{"formula": "Sc5PSe4", "sg": "I4/m", "xc": "GGA-PBEsol", "remark": "without LO-TO splitting", "highest zone-center phonon frequency [cm-1]": 381}
{"formula": "NaHClBr", "sg": "Cm", "case": "(010) surface, 6.6 Å thick layer", "xc": "r²SCAN", "ionization energy [eV]": 6.75}
{"formula": "Zr5Pt", "sg": "Cmmm", "xc": "EAM (force field)", "remark": "doubtful: it relaxed to a cell whose proportions differ from the given one's by over 8%", "shear modulus (Hill average) [GPa]": 23.30, "Young's modulus (Hill average) [GPa]": 65.36, "highest zone-centre vibration of the computed cell [cm⁻¹]": 210.0, "Poisson's ratio (Hill average)": 0.403, "longitudinal speed of sound in a polycrystal [km/s]": 4.187, "transverse speed of sound in a polycrystal [km/s]": 1.690}
{"formula": "YCu₄Ga₈", "sg": "C2/m", "case": "neutral copper-site vacancy, cell size N_atoms = 26", "xc": "r2SCAN+D3(BJ)", "density of states within about 0.4 eV of the Fermi level [states/eV per atom]": 0.274}
{"formula": "Fe₄Zn₃", "sg": "I4/mmm", "case": "(101) surface, 8.6 Å thick layer", "xc": "BEEF-vdW", "density of states within about 0.2 eV of the Fermi level [states/eV per atom]": 0.792, "spin polarisation near the Fermi level [%]": -38.37, "largest spin moment on one atom [μB]": 2.743}
{"formula": "TaSn₃S₄Se₄", "sg": "Pm", "case": "tellurium-for-selenium substitution (site 1 of 3), 1 out of 8", "xc": "optB88-vdW", "density of states within about 0.4 eV of the Fermi level [states/eV per atom]": 0.245}
{"formula": "Li₈N₂Te", "sg": "I4₁md", "lab value": "a = 7.217, c = 10.284 Å (powder, X-ray and neutron diffraction)", "xc": "r²SCAN", "lattice constant a [Å]": 7.167, "lattice constant c [Å]": 10.19}
{"formula": "YPt₃P", "sg": "Pm", "xc": "r²SCAN", "density of states within about 0.4 eV of the Fermi level [states/eV per atom]": 0.458}
{"formula": "CaPtPdIn", "sg": "F4̄3m", "case": "(110) surface, 7.1 Å thick layer", "xc": "r2SCAN+SOC", "work function [eV]": 3.42}
{"formula": "Ti4TaRu5", "sg": "P4/mmm", "case": "(101) surface, 12.0 Å film", "xc": "GGA-PBEsol", "surface energy [J/m2]": 3.13}
{"formula": "Mg₆Ga₅Al", "sg": "Immm", "case": "neutral gallium-site vacancy (site 1 of 3), 36-atom cell, chemical potentials of the pure elements", "xc": "HSE", "remark": "doubtful: it includes the strain energy of another functional's geometry", "formation energy [eV]": 0.70}
{"formula": "ZnIn2MnO6", "sg": "R3", "case": "Ge substituting for In (site 1 of 2), 1 in 8", "xc": "r²SCAN", "lattice constant a [Å]": 5.246, "lattice constant c [Å]": 13.81, "mean distance from the doped site to its 6 nearest neighbours [Å]": 1.955, "change in volume per atom [%]": -0.947}
{"formula": "TiV₂WN₂", "sg": "Imm2", "case": "(100) surface, 5.9 Å thick layer", "xc": "r²SCAN", "density of states within about 0.2 eV of the Fermi level [states/eV per atom]": 0.883}
{"formula": "BaCuGa₃", "sg": "I4mm", "case": "(100) surface, 4.4 Å thick layer", "xc": "HSE", "calculated band gap [eV]": 0.00}
{"formula": "Co₁₁Pb₅", "sg": "Pm3̄m", "xc": "r²SCAN", "calculated band gap [eV]": 0.00}
{"formula": "TaNiSi", "sg": "R3̄m", "case": "(112̄0) surface, 5.8 Å thick layer", "xc": "HSE", "remark": "doubtful: it includes the strain energy of another functional's geometry", "surface energy [J/m2]": 2.27}
{"formula": "HfS3", "sg": "P21/m", "case": "Te substituting for Hf, 1 in 8", "lab value": "undoped HfS3 (ZrSe3 type, P21/m): optical gap 2.8 eV (optical absorption)", "xc": "DFT-LDA", "calculated widest gap near the Fermi level [eV]": 1.008, "calculated gap between filled and empty levels [eV]": 1.008}
{"formula": "CdAl₄As₄Se", "sg": "R3m", "case": "(112̄0) surface, 8.1 Å thick layer", "xc": "N12-SX", "calculated smallest direct gap [eV]": 2.138}
{"formula": "ScNi₂Zn", "sg": "P4/mmm", "case": "neutral nickel-site vacancy, cell size N_atoms = 32", "xc": "HSE", "density of states within about 0.4 eV of the Fermi level [states/eV per atom]": 0.276}
{"formula": "Pt2Si3", "sg": "P63/mmc", "case": "Ti substituting for Si (4-fold site), 1 in 18", "xc": "r²SCAN", "substitution energy [eV]": -0.79}
{"formula": "AlB2-type VB₂", "xc": "LAK", "density of states within about 0.4 eV of the Fermi level [states/eV per atom]": 0.363}
{"formula": "AgZnPS₄", "sg": "I4̄", "lab value": "AgZnPS4 (Pna21): band gap 2.76 eV (powder, optical gap)", "xc": "HSE", "calculated widest gap near the Fermi level [eV]": 3.635, "calculated gap between filled and empty levels [eV]": 3.635}
{"formula": "CaMgGa2", "sg": "Fm-3m", "case": "(110) surface, 12.2 Å film", "xc": "SG4", "work function [eV]": 3.48}
{"formula": "B2 NiMn", "sg": "Pm-3m", "case": "Co substituting for Ni, 1 in 16", "xc": "PBEsol+DMFT", "largest lasting moment of a d shell in the paramagnet [μB]": 3.542, "largest instantaneous moment of a d shell [μB]": 3.691}